DFT results

ordered Ga0.5Al0.5Ni (Fm-3m) / vdW-DF-cx (remark: without LO-TO splitting) / top zone-centre optical mode: 310 cm⁻¹
InAg3O2 (Cmme) / r2SCAN+D4 / V/N: 18 Å3/atom
hexagonal WO3 (P6/mmm) / HSE06@PBE / calculated direct gap E_g,dir: 2.996 eV [expt.: WO3 (P21/c): smallest direct gap 3.5 eV (direct optical gap, photoelectrochemical)]
ordered RuGe0.75Si0.25 (R3), -2% biaxial strain parallel to (11-20) / DFT-HSE06 (remark: doubtful: the step to a band edge, which was taken from another method's bands, may not hold here) / calculated direct gap E_g,dir: 0.543 eV
TaAs (I41md) / DFT-PBE / C44: 83.15 GPa / Poisson's ratio (Voigt–Reuss–Hill average): 0.282 / longitudinal sound speed in the polycrystalline material: 4.957 km s⁻¹ / S-wave velocity of the polycrystalline material: 2.729 km s⁻¹ / θ_D^el: 347.8 K
Fe3SSe2 (P63/mmc) / MACE-MPA-0 (machine-learned potential) (remark: doubtful: it relaxed to a cell whose proportions differ from the given one's by over 8%) / lowest optical-branch frequency at the BZ center (negative for an imaginary mode): -50.32 cm⁻¹
Ca2CdSnCl8 (P4mm), pressure: 1.5 GPa / DFT (LDA) / V/N: 25 Å3/atom
monoclinic HfO2 (P21/c), +0.75% biaxial strain parallel to (001) / DFT-PBE / calculated direct gap E_g,dir: 4.070 eV [expt.: unstrained HfO2 (monoclinic, P21/c): smallest direct gap 5.61 eV (powder, 300 K, diffuse reflectance)]
YMn6Sn6 (P6/mmm) / PW91 / magnetic moment: 1.0 μ_B/atom
Ag2ZnPbS4 (I-42m) / DFT-PBEsol (remark: doubtful) / density of states N(E) averaged over approximately E_F ± 0.2 eV: 0.273 states/eV per atom
CrCoO3 (R3c) / PET-OMat-S (machine-learned potential) (remark: not the ground state; without LO-TO splitting) / top zone-centre optical mode: 626 cm⁻¹
MoSTe (P-3m1), -1.5% biaxial strain parallel to (0001) / PBE+D3(BJ) / strain perpendicular to the (0001) plane: 0.608 %
MoReSe4 (Cm) / DFT (LDA) / density of states N(E) averaged over approximately E_F ± 0.2 eV: 0.456 states/eV per atom
ZrTa5C6 (P-3m1) / PET-OMAD-S (machine-learned potential) / V/N: 11 Å3/atom
ZrSiO4 (F-43m) / DFT-PBE / lattice parameter a: 8.282 Å / density: 2.143 g/cm3 / mean nearest-neighbour distance: 1.686 Å [expt.: ZrSiO4 (zircon, I41/amd): density 4.69 g/cm³ (high type)]
GeScSb3S7 (P3m1) / rVV10 / B_0: 41 GPa